DFT results

formula & symmetry & case & method & remark & result & experiment \\
\hline
Ta2O5 & Cmmm & (010) surface, 19.7 Å film & GGA-PBE & - & calculated minimum direct energy gap 1.939 eV & bulk Ta2O5 (Amm2): band gap 4.0 eV (powder, diffuse reflectance) \\
Ca2SiCO6 & R32 & - & PBEsol+D3 & doubtful & reciprocal of the direction-averaged inverse hole effective mass 3.362 m_e & - \\
clausthalite (PbSe) & - & (110) surface, 8.7 Å film & GGA-PBE & - & ionization potential (IP) 4.51 eV & - \\
Co4SiGe & Pmc21 & - & GGA-PBEsol & - & density of states N(E) averaged over approximately EF ± 0.4 eV 1.023 states/eV per atom; spin polarisation near the Fermi level -9.34 %; highest spin moment of any atom 0.391 μ_B & - \\
CrF2 (001) surface & P21/c & 9.4 Å film & GGA-PBE & - & surface energy per unit area 0.89 J/m2 & - \\
WMoN2 & P3m1 & - & DFT-LDA & - & bulk modulus B0 309 GPa & - \\
MoCrC2 & P63/mmc & - & GGA-PBE & - & density of states N(E) averaged over approximately EF ± 0.4 eV 0.377 states/eV per atom & - \\
HfSiO4 & I41/amd & (110) surface, 7.0 Å film & GGA-PBEsol & - & surface energy per unit area 1.38 J/m2 & - \\